[HSE] Al4P2AsSb (space group I-42m): calculated smallest direct gap = 1.722 eV
[GGA-PBEsol] KCuF2 (space group R-3m) (remark: doubtful): hole mass (harmonic mean over directions) = 5.476 m_e
[SevenNet-l3i5 (machine-learned potential)] Pb5SnS4Se2 (space group P-3m1, trigonal), -1.2% biaxial strain parallel to (11-20) (remark: without LO-TO splitting): highest zone-center phonon frequency = 236 cm⁻¹
[r2SCAN+D4] Na3TeF (space group Pm-3m): lowest optical phonon at the zone centre (negative if imaginary) = 114.8 cm⁻¹, mean electronic relative permittivity = 3.698, long-wavelength refractive index (mean over directions) = 1.923, birefringence (extraordinary less ordinary index) = 0.000
[r²SCAN] SrCr2F6 (space group P-31m, trigonal): volume = 14.9 Å³ per atom
[TPSS] Hf2ZrCN2 (space group P3m1, trigonal): density of states within about 0.2 eV of the Fermi level = 0.270 states/eV per atom
[WC] LiMgP (space group P63mc): volume = 17.9 Å³ per atom
[GGA-PBEsol] TaZnAg (space group P4/nmm, tetragonal), with the lattice vectors of TaAuAg: mean distance to the nearest neighbour = 2.826 Å, mean distance from the Zn site to its 12 nearest neighbours = 2.847 Å
[GGA-PBEsol] LiTaRuSi (space group F-43m, cubic) (remark: without LO-TO splitting): highest zone-center phonon frequency = 472 cm⁻¹
[GGA-PBEsol] Sr4SSe3 (space group R-3m, rhombohedral): calculated smallest direct gap = 2.608 eV
[GGA-PBEsol] Nb4Ta3Mo2 (space group P-3m1, trigonal): density of states within about 0.2 eV of the Fermi level = 1.005 states/eV per atom
[r²SCAN] CdHg2STe2 (space group P3m1) (remark: doubtful: two programs disagree under PBEsol): mean lattice thermal conductivity at 300 K = 0.684 W/(m K), lattice thermal conductivity across the c axis at 300 K = 0.739 W/(m K), lattice thermal conductivity along the c axis at 300 K = 0.574 W/(m K), mean lattice thermal conductivity at 300 K with a single isotope of each element = 0.686 W/(m K)
[SevenNet-0 (machine-learned potential)] LiLa2CuO2S2 (space group P-4m2): elastic constant C44 = 32.75 GPa, Poisson's ratio (Hill average) = 0.287, longitudinal speed of sound in a polycrystal = 4.830 km/s, transverse speed of sound in a polycrystal = 2.642 km/s, elastic Debye temperature = 339.1 K
[B3LYP] Cu2SiS3 (space group Cmc2_1, orthorhombic), under uniaxial strain of +2% in the [100] direction: calculated smallest direct gap = 2.924 eV, energy relative to the unstrained cell = 2.099 meV/atom, uniaxial stress, positive in tension = 1.772 GPa [observed: unstrained Cu2SiS3 (Cc): band gap = 2.56 eV (powder)]
[r²SCAN] SrCaO2 (space group P-4m2, tetragonal): density = 3.376 g/cm³, mean distance to the nearest neighbour = 2.308 Å, mean distance from Ca to its 4 nearest neighbours = 2.278 Å, mean distance from Sr to its 4 nearest neighbours = 2.398 Å
[HSEsol] YIn3O6 (space group R3, rhombohedral): highest zone-centre vibration of the computed cell = 626.1 cm⁻¹, energy of mixing from In2O3 and Y2O3 in the R-3c structure = 12.39 meV/atom